Computed values

We ran LDA on Na6SbBi in P-6m2 (+0.5% uniaxial strain along [1-100]) and found that its cell volume per atom is 28.4 Å³ per atom.
When Ge5Si7 in Cm is calculated with PET-MAD-S 1.6 (machine-learned potential), the cell volume per atom is 21.2 Å³ per atom.
When HfCoNiSi2 in I-4m2 (+1.2% biaxial strain in the (001) plane) is calculated with PET-OMat-S (machine-learned potential), the cell volume per atom is 13.6 Å³ per atom.
We ran PET-OMAD-S (machine-learned potential) on Sn2N2S in P63/mmc and found that its cell volume per atom is 14.9 Å³ per atom.
We ran r²SCAN on Cd2AsBr in P-6m2 and found that its cell volume per atom is 25.4 Å³ per atom.
We ran GFN1-xTB (tight binding) on ordered Ga1.5Al0.5O3 in Cm (uniaxially strained by +0.75% along [001]) and found that its cell volume per atom is 11.1 Å³ per atom.
We ran SevenNet-l3i5+D3(BJ) (machine-learned potential) on ordered Mg0.8Zn0.2O in Immm and found that its cell volume per atom is 9.4 Å³ per atom.
When ordered Al0.75In0.25N in Pm-3m is calculated with GGA-PBE, the cell volume per atom is 9.9 Å³ per atom.
As measured, unstrained WN (P-6m2) has a volume of 10.23 Å³/atom (diffraction). When delta-tungsten mononitride (biaxial ε_∥ = -1.5%, (0001) plane) is calculated with PET-MAD-S 1.6 (machine-learned potential), the cell volume per atom is 9.9 Å³ per atom.
When Li2Zr2MnF14 in C2/m is calculated with PBE+U, the cell volume per atom is 13.8 Å³ per atom.
Experiment gives WSi2 (I4/mmm) a volume of 13.48 Å³/atom (diffraction). We ran GGA-PBEsol on C11b tungsten silicide and found that its cell volume per atom is 13.3 Å³ per atom.
We ran GGA-PBEsol on ordered GaP0.5As0.5 in P3m1 (biaxial ε_∥ = +4.5%, (0001) plane) and found that its cell volume per atom is 22.9 Å³ per atom.
We ran PBE+D3(BJ) on ordered VMoS2.5Se1.5 in P3m1 and found that its cell volume per atom is 17.9 Å³ per atom.
When ordered LiTa0.5Nb0.5O3 in C2 (biaxial ε_∥ = -3%, (001) plane) is calculated with GGA-PBE, the cell volume per atom is 11.7 Å³ per atom.
We ran LDA on Mg3FeTe4 in P-4m2 (biaxial ε_∥ = +3.6%, (110) plane) and found that its cell volume per atom is 30.7 Å³ per atom.
We ran SevenNet-l3i5 (machine-learned potential) on ordered Ge0.5Si0.5O2 in F-43m and found that its cell volume per atom is 19.1 Å³ per atom.